With PET-MAD-S 1.6 (machine-learned potential), we obtain for YGaN2 (Cm, No. 8) (remark: without LO-TO splitting) a highest Γ-point phonon frequency of 697 cm-1.
With PBEsol, we obtain for ordered Mg0.5Zn0.5O (P3m1, No. 156) (+1.5% uniaxial strain along [0001]) a volume of 12 Å³/atom.
With MACE-MPA-0 (machine-learned potential), we obtain for TiZrBa2O6 (P4/mmm, No. 123) (-2% uniaxial strain along [110]) a volume of 14 Å³/atom.
With PBE, we obtain for Al2GaInSc8N12 (P-1, No. 2) (-4.5% biaxial strain in the (001) plane, other dimensions held) (remark: doubtful) a mean clamped-ion dielectric constant of 9.567 and a zero-frequency electronic refractive index (directional average) of 3.093.
Calculations on 10H-ZnS with PET-MAD-S 1.6 (machine-learned potential) yield a volume of 20 Å³/atom. Experimentally, it has a volume of 19.76 Å³/atom (10-layer polytype, diffraction).
With PBE, we obtain for ZrSiO4 (F-43m) (remark: doubtful) an E_form of -3.0 eV atom⁻¹. When ZrSiO4 (phase not stated) is measured, the formation enthalpy is -484 kcal/mol (298 K).
Calculations on VNbO4 (I-4m2) (-2.25% uniaxial strain along [001], other dimensions held) with PBE yield a DOS within ~0.2 eV of EF of 0.560 states/eV per atom, a spin polarisation near the Fermi level of 89.89 %, a largest single-site spin moment (m_max) of 1.683 Bohr magnetons, an E(ε) − E(0) of 3.959 meV/atom and a uniaxial stress (+ tensile, − compressive) of -3.576 GPa.
Calculations on CuYTe2 (P3m1, No. 156) (+1.2% biaxial strain in the (10-10) plane) with PBEsol yield a lowest zone-centre optic mode frequency (negative when imaginary) of 68.49 cm-1.
Calculations on ordered ZnSe0.5Te0.5 (R3m, No. 160) (+0.5% biaxial strain in the (0001) plane) with PET-OMat-S (machine-learned potential) yield a lowest zone-centre optic mode frequency (negative when imaginary) of 43.34 cm-1.
Calculations on V2Hf2Si3Ge (Pm, No. 6) (+0.8% biaxial strain in the (001) plane) with r2SCAN yield a unit cell dimension a of 5.085 Å, a b-axis lattice constant of 3.666 Å, a lattice parameter c of 7.062 Å, a ρ of 8.247 g/cm³, a mean NN distance of 2.507 Å and a shortest V–neighbor distance in the first coordination shell of 2.509 Å.
With PET-OMat-S (machine-learned potential), we obtain for RuCo3Si8 (Cmmm) (at 10 GPa) a volume of 13 Å³/atom.
With HSE06@PBE, we obtain for Ca2NCl (R-3m, No. 166) (-3% uniaxial strain along [0001]) a calculated bandgap of 3.6 eV.
Calculations on CdSnS2 (P4/mmm, No. 123) (on the lattice of SnGeS2) with WC (remark: doubtful) yield a Fermi velocity averaged over the Fermi surface of 6.614 10⁵ m/s.
With LDA, we obtain for MgMn2O4 (I41/a) (remark: not the ground state) a magnetization M of 1.1 μB per atom. In experiments on MgMn2O4 (phase not stated), the saturation moment per atom is 0.029 μB (4.2 K, approximate).
Calculations on Fe6ZrGe6 (P6/mmm, No. 191) (no spin) with LDA yield a calculated bandgap of 0.0 eV.
With r²SCAN+D3(BJ), we obtain for ordered MoS1.25Se0.75 (P3m1, No. 156) (+1% biaxial strain in the (0001) plane) (remark: doubtful) a mean clamped-ion dielectric constant of 12.60 and a zero-frequency electronic refractive index (directional average) of 3.550.
Calculations on a free-standing 2D crystal of SnMgS2 (+4% uniaxial strain along a shortest lattice vector, other dimensions held) with LDA yield an effective mass of electrons of 0.28 m_e.
With LDA, we obtain for W4S5Se3 (P1) (remark: doubtful: it includes the strain energy of another functional's geometry) an E_form of -0.9 eV atom⁻¹.
With GFN1-xTB (tight binding), we obtain for MoTiS4 (P-6m2, No. 187) (+1.5% uniaxial strain along [1-100]) (remark: doubtful: it relaxed to a cell whose proportions differ from the given one's by over 8%) a volume of 18 Å³/atom.
Calculations on V2SSe2 (P-3m1, No. 164) (at 3 GPa) with PBE+D3(BJ) yield a magnetization M of 0.0 μB per atom.
With PBEsol, we obtain for zinc-blende BP (F-43m) (-1.5% biaxial strain in the (111) plane) a lowest zone-centre optic mode frequency (negative when imaginary) of 820.2 cm-1, a mean clamped-ion dielectric constant of 9.339, a zero-frequency electronic refractive index (directional average) of 3.056 and an extraordinary minus ordinary refractive index of 0.030. Experiment gives unstrained BP (F-43m) a refractive index of 3.34 (at 458 nm, 298 K, Brewster angle). Experiment gives unstrained BP (zinc-blende, F-43m) an electronic permittivity of 8.2.
With PBE, we obtain for ordered Ta1.5Nb0.5O5 (Pm, No. 6) (+1.5% shear strain between [100] and [001]) a mean NN distance of 1.902 Å, a shortest O–neighbor distance in the first coordination shell of 1.798 Å and a first-shell O bond distance (max.) of 2.238 Å.
With MACE-MPA-0+D3(BJ) (machine-learned potential), we obtain for Ga3BP4 (R3m, No. 160) a B0 of 95 GPa.
Calculations on NbMoN2 (P-6m2) with r2SCAN yield a DOS within ~0.2 eV of EF of 0.499 states/eV per atom and a Fermi velocity averaged over the Fermi surface of 3.700 10⁵ m/s.